## orthorhombic SnSiO<sub>4</sub> in C222<sub>1</sub>, No. 20
PW91 results
calculated E<sub>g</sub>: 3.1 eV

## monoclinic MgSnSSe in Cm, No. 8
PBE results
calculated E<sub>g</sub>: 0.5 eV

## SnGeSe4 in P2/m, sheet, 1 layer
PBE+D3(BJ) results
calculated E<sub>g</sub>: 0.2 eV

## Cu2WS4 in P-42m, sheet, 3 layers
HSE06 results
calculated E<sub>g</sub>: 2.3 eV
measured: bulk Cu2WS4 (I-42m): band gap = 2.1 eV (powder, diffuse reflectance)

## orthorhombic lead bromide in Cmce, No. 64, two-dimensional structure, N = 3 layers
HSE06@PBE results
calculated E<sub>g</sub>: 3.4 eV
measured: bulk PbBr2 (Pnma): optical gap = 3.93 eV (8 K, two-photon excitation spectroscopy)

## orthorhombic Hg<sub>2</sub>Cd<sub>2</sub>Se<sub>2</sub>TeS in Cmm2, No. 35
PBE results
calculated E<sub>g</sub>: 0.0 eV

## tetragonal GaBP<sub>2</sub> in P-4m2, No. 115
HSE06 results
calculated E<sub>g</sub>: 1.1 eV

## orthorhombic NbW<sub>3</sub>Se<sub>8</sub> in Pmm2, No. 25
LDA+SOC results
calculated E<sub>g</sub>: 0.0 eV

## Sb2Se2Te in R3m, sheet, 1 layer
PBE+D3(BJ) results
calculated E<sub>g</sub>: 0.8 eV

## monoclinic Ga<sub>2</sub>TeSe in Cm, No. 8, two-dimensional structure, N = 2 layers
PBE+D3 results
calculated E<sub>g</sub>: 0.8 eV
measured: GaTe0.5Se0.5 (alloy, monoclinic, C2/m): band gap = 1.8 eV (nanostructure, photoluminescence)

## NaGaS2 in I-42d
PW91 results
calculated E<sub>g</sub>: 2.6 eV

## monoclinic SnGeSiN<sub>4</sub> in P2<sub>1</sub>/m, No. 11, (010) facet, film thickness 7.9 Å
HSE03 results
calculated E<sub>g</sub>: 0.9 eV

## hexagonal NaLi<sub>5</sub> in P-62m, No. 189
r2SCAN results
calculated E<sub>g</sub>: 0.0 eV

## orthorhombic Ga<sub>4</sub>AlAs<sub>5</sub> in Imm2, No. 44, (100) facet, film thickness 8.1 Å
HSE06@PBE results
calculated E<sub>g</sub>: 1.7 eV
measured: Al0.2Ga0.8As (alloy, F-43m): band gap = 1.7 eV (film, host layers of quantum well solar cell)

## In2SeTe, sheet
HSE06 results
calculated E<sub>g</sub>: 1.9 eV

## hexagonal Cd<sub>3</sub>Se<sub>2</sub>Te in P6<sub>3</sub>mc, No. 186, (10-10) facet, film thickness 7.6 Å
PBE+D3(BJ) results
calculated E<sub>g</sub>: 1.1 eV